Computed values

Q: What does GLLB-SC give for Zn3S2Se (Imm2) (-1% biaxial strain in the (010) plane)?
A: The theoretical smallest direct gap is 3.103 eV.

Q: What does HSE06@PBE give for Ga$_{2}$AlPAs$_{2}$ (I-4m2, #119) (biaxially strained by +2% in the (001) plane)?
A: The theoretical smallest direct gap is 1.506 eV.

Q: What does WC give for monoclinic hafnium(IV) oxide (biaxially strained by -3% in the (010) plane)?
A: The theoretical smallest direct gap is 4.090 eV.
In the lab, unstrained HfO2 (monoclinic, P21/c) shows a smallest direct gap of 5.61 eV (powder, 300 K, diffuse reflectance).

Q: What does LDA give for rhombohedral BiAlO3 (R3c)?
A: The theoretical smallest direct gap is 2.866 eV.

Task: estimate the B3LYP result for double perovskite MgPb$_{2}$TeO$_{6}$ (Fm-3m, #225) (biaxially strained by +0.75% in the (001) plane) (remark: doubtful: the step to a band edge, which was taken from another method's bands, may not hold here).
Answer: theoretical smallest direct gap 4.571 eV

Q: What does GGA-PBE give for hexagonal zinc telluride (P6$_{3}$mc, #186) (-3% strain applied along the [0001] axis)?
A: The theoretical smallest direct gap is 1.204 eV.
Measurements on ZnTe (P63mc) find a band gap of 2.3 eV (nanostructure, micro-photoluminescence of single nanowires at room temperature).

Task: estimate the r2SCAN+D3(BJ) result for Sb$_{2}$Se$_{3}$ (diantimony triselenide) (C2/m, #12).
Answer: theoretical smallest direct gap 0.817 eV
Experimentally, Sb2Se3 (Pnma) has a smallest direct gap of 1.22 eV.

Q: What does PBE0 give for Be3MgO4 (I-42m) (-1.5% biaxial strain in the (100) plane, other dimensions held)?
A: The theoretical smallest direct gap is 8.702 eV.